{"formula": "K₂AcSbSe₄", "sg": "P2/m", "xc": "HSE06", "calculated smallest direct gap [eV]": 2.059}
{"formula": "Cs₂HgGeSe₄", "sg": "I4̄", "xc": "r2SCAN", "energy of formation [eV per atom]": -0.84}
{"formula": "Lu2Mn3NiSn4", "sg": "C222", "xc": "PBEsol", "net moment [μB per atom]": 0.77}
{"formula": "Pd₃Cu₂Ge", "sg": "Cmmm", "xc": "PET-MAD-S 1.6 (machine-learned potential)", "volume [Å³ per atom]": 13.7}
{"formula": "MgInBr₂Cl", "sg": "P4/mmm", "xc": "PBEsol", "elastic constant C13 [GPa]": 19.43, "elastic constant C33 [GPa]": 71.24, "elastic constant C44 [GPa]": 16.19, "Poisson's ratio (Hill average)": 0.274, "longitudinal speed of sound in a polycrystal [km/s]": 3.711, "transverse speed of sound in a polycrystal [km/s]": 2.070}
{"formula": "AlGeO₃", "sg": "P3̄1m", "xc": "SCAN", "calculated band gap [eV]": 3.94}
{"formula": "BaScAgS₂Se", "sg": "Cmcm", "case": "at 1 GPa", "xc": "HSE06", "calculated band gap [eV]": 1.95}
{"formula": "AlPO4", "sg": "P21", "xc": "PBEsol", "calculated smallest direct gap [eV]": 5.577}
{"formula": "LaTi₂TaO₈", "sg": "I4̄m2", "xc": "PBEsol", "remark": "doubtful", "hole mass (harmonic mean over directions) [m_e]": 1.252}
{"formula": "Fe6SiGe2", "sg": "P-62m", "xc": "HSE12", "remark": "doubtful: it relaxed to a cell whose proportions differ from the given one's by over 8%", "volume [Å³ per atom]": 13.4}
{"formula": "CsCdSb", "sg": "P4/nmm", "case": "on the lattice of CsCdAs", "xc": "PET-MAD-S 1.6 (machine-learned potential)", "lowest optical phonon at the zone centre (negative if imaginary) [cm⁻¹]": 45.26}
{"formula": "CsNaH₂", "sg": "R3m", "xc": "optB88-vdW", "volume [Å³ per atom]": 22.4}
{"formula": "Cu2ScAlS3Se", "sg": "P1", "xc": "PET-MAD-S 1.6 (machine-learned potential)", "energy of formation [eV per atom]": -1.12}
{"formula": "TaSe₂", "sg": "R3̄m", "case": "+3% biaxial strain in the (0001) plane", "xc": "optB88-vdW", "volume [Å³ per atom]": 24.2, "experimental value": "unstrained TaSe2 (P63/mmc): volume 21.67 Å³/atom (diffraction)"}
{"formula": "layered LiNbO₂", "case": "-1% uniaxial strain along [11-20]", "xc": "r2SCAN", "remark": "without LO-TO splitting", "top optical phonon [cm⁻¹]": 720}
{"formula": "Mg₂Pb₅Se₂Te₅", "sg": "R3m", "xc": "HSE06", "calculated band gap [eV]": 0.52}
{"formula": "KRb₃Tl₂I₆", "sg": "C2", "xc": "SOGGA", "energy of mixing from K2TlI3 and Rb2TlI3 in the Immm structure [meV/atom]": 0.676}
{"formula": "Hf₂V₃Pt", "sg": "R3̄m", "case": "+1.5% uniaxial strain along [0001], other dimensions held", "xc": "r2SCAN", "lowest optical phonon at the zone centre (negative if imaginary) [cm⁻¹]": 107.2}
{"formula": "Mg₆ZnO₇", "sg": "R3̄m", "xc": "TASK", "hole mass (harmonic mean over directions) [m_e]": 1.716}
{"formula": "Mg₂AsN₃", "sg": "Cmc2₁", "xc": "r2SCAN", "hole mass (harmonic mean over directions) [m_e]": 1.310, "shear modulus (Hill average) [GPa]": 77.74, "Young's modulus (Hill average) [GPa]": 197.8, "highest zone-centre vibration of the computed cell [cm⁻¹]": 848.5, "Poisson's ratio (Hill average)": 0.273, "longitudinal speed of sound in a polycrystal [km/s]": 8.059}
{"formula": "inverse perovskite Sr₃PbO", "xc": "PBEsol+D3(BJ)", "volume [Å³ per atom]": 25.8, "experimental value": "volume 27.32 Å³/atom (diffraction)"}
{"formula": "Ti₃S₃Se₂Te", "sg": "R3", "case": "+3.6% uniaxial strain along [0001]", "xc": "rVV10", "remark": "without LO-TO splitting", "top optical phonon [cm⁻¹]": 341}
{"formula": "TaCu₂Al", "sg": "Fm3̄m", "xc": "r2SCAN+SOC", "remark": "doubtful", "density of states within about 0.2 eV of the Fermi level [states/eV per atom]": 0.469}
{"formula": "Au₃AgNi₂", "sg": "P4/mmm", "xc": "PBEsol", "elastic constant C13 [GPa]": 168.9, "elastic constant C33 [GPa]": 182.6, "elastic constant C44 [GPa]": 76.19, "largest spin moment on one atom [μB]": 0.059, "Poisson's ratio (Hill average)": 0.408, "longitudinal speed of sound in a polycrystal [km/s]": 3.784}
{"formula": "TiRuCN", "sg": "I4̄m2", "xc": "PET-MAD-S 1.6 (machine-learned potential)", "energy of formation [eV per atom]": -0.42}
{"formula": "MgCdTe₂", "sg": "P4̄m2", "xc": "r2SCAN-L", "volume [Å³ per atom]": 34.4}
{"formula": "WFe₃Si₂", "sg": "P4/mmm", "case": "-0.75% uniaxial strain along [100]", "xc": "mTASK", "density of states within about 0.2 eV of the Fermi level [states/eV per atom]": 0.370}
{"formula": "Nb₃MoRu₂", "sg": "P4/mmm", "xc": "PBEsol+DMFT", "largest lasting moment of a d shell in the paramagnet [μB]": 0.136, "largest instantaneous moment of a d shell [μB]": 1.718, "mass enhancement of the quasiparticles": 1.166}
{"formula": "Ga₄Ge₂TeSe", "sg": "I4̄", "xc": "r2SCAN", "hole mass (harmonic mean over directions) [m_e]": 0.108, "highest zone-centre vibration of the computed cell [cm⁻¹]": 293.3, "energy of mixing from Ga2GeTe and Ga2GeSe in the I-42d structure [meV/atom]": 8.903}
{"formula": "Na₄BrCl₃", "sg": "Pm3̄m", "xc": "M05", "calculated band gap [eV]": 7.41}
{"formula": "Ta₈AlGaGe₂", "sg": "P422", "xc": "PET-MAD-S 1.6 (machine-learned potential)", "energy of formation [eV per atom]": -0.33}
{"formula": "Mg₂HgZnSe₄", "sg": "P3m1", "xc": "HSE06", "calculated band gap [eV]": 1.54}